r2SCAN gives GdVB4 (space group Cmmm, orthorhombic) a V/N of 10.2 A^3/atom.
PBE gives Ag2YScO4 (space group Pnnm) a V/N of 15.4 A^3/atom.
PBEsol+DMFT at 600 K, paramagnetic predicts that CsZnCoF6 (space group Imma, orthorhombic) has a largest unscreened (instantaneous) local moment along one axis within DMFT of 3.83 μ_B, a largest long-time local moment (z component, paramagnetic DMFT) of 3.8 μ_B and a DMFT band gap in the paramagnetic phase of 3.9 eV.
PBE predicts that MnP-type FeAs (space group Pnma) has a mass density of 8.03 g/cc, an E_compound − E_competing phases of -20 meV atom⁻¹, a cohesive energy per atom of 4.16 eV atom⁻¹ and a total DOS at the Fermi energy of 0.22 per eV per atom. In experiments on FeAs (Pnma), the density is 7.83 g/cm³.
HSE06 gives CdSnF6 (space group R-3) a V/N of 17.0 A^3/atom. In the lab, CdSnF6 (R-3) shows a volume of 15.06 Å³/atom (diffraction).
r2SCAN gives KBS2O8 (space group P1) a computed direct gap Eg^dir of 6.95 eV.
r²SCAN+rVV10 gives TiSnS3 (space group Pnma, orthorhombic) a mass density of 4.06 g/cc, an E_compound − E_competing phases of -1 meV atom⁻¹ and a cohesive energy per atom of 4.64 eV atom⁻¹.
PBE predicts that Be5(P2O7)F6 (space group C2, monoclinic) has a V/N of 28.3 A^3/atom.
DD-r²SCANH with spin-orbit coupling predicts that LuAgMg3S5 (space group Cm, monoclinic) has a computed electronic band gap of 3.41 eV.
r²SCAN+U predicts that VClF2 (space group P42/mnm, tetragonal) has a computed direct gap Eg^dir of 1.20 eV.
r²SCAN+rVV10 predicts that B-Gd2O3 has a mass density of 8.42 g/cc, an E_compound − E_competing phases of 7 meV atom⁻¹ and a cohesive energy per atom of 7.19 eV atom⁻¹. Experiment gives it a density of 8.298 g/cm³ (monoclinic).
r²SCAN+U gives Ba2MoO4 (space group I4/mmm, tetragonal) a magnetic moment of 0.00 μB per atom.
HSEsol gives rock-salt BaS (space group Fm-3m, cubic) a computed direct gap Eg^dir of 3.08 eV, a mass density of 4.40 g/cc and an E_compound − E_competing phases of -315 meV atom⁻¹. When BaS (Fm-3m) is measured, the smallest direct gap is 3.94 eV (NaCl type, single crystal, 2 K, direct gap at X point) and the density is 4200 kg/m³ (298 K).
PBE predicts that LiCuMnS2 (space group P2/m) has an enthalpy of formation of -0.72 eV atom⁻¹.
r²SCAN+U predicts that NiMnF6 (space group I4/m) has a computed electronic band gap of 2.36 eV.
r2SCAN predicts that TiFe4P2 (space group P42/mnm, tetragonal) has a V/N of 12.3 A^3/atom.
PBE predicts that La2MnTiO6 (space group P21/c) has an enthalpy of formation of -2.96 eV atom⁻¹.
HSE06 gives CsCu5Se3 (space group Pmma) a magnetic moment of 0.00 μB per atom.
r2SCAN gives Fe3Cr5S12 (space group P1) an enthalpy of formation of -0.83 eV atom⁻¹.
r2SCAN predicts that CsCl-type ScPd has a magnetic moment of 0.00 μB per atom.
r2SCAN predicts that Cr(OH)2 (space group C2/m) has a maximum local moment m_max of 3.06 μ_B, a Js of 0.00 T and a min(E_non-FM) − EFM of -33 meV per magnetic atom.
optB86b-vdW gives (H3O)Br·H2O (space group P1, triclinic) a V/N of 12.0 A^3/atom.
r2SCAN predicts that CsRb2UF7 (space group P4/mbm, tetragonal) has a mass density of 4.89 g/cc, an E_compound − E_competing phases of 76 meV atom⁻¹ and a cohesive energy per atom of 4.69 eV atom⁻¹.
r2SCAN gives Rb4Cr3O11 (space group Cm, monoclinic) a magnetic moment of 0.00 μB per atom.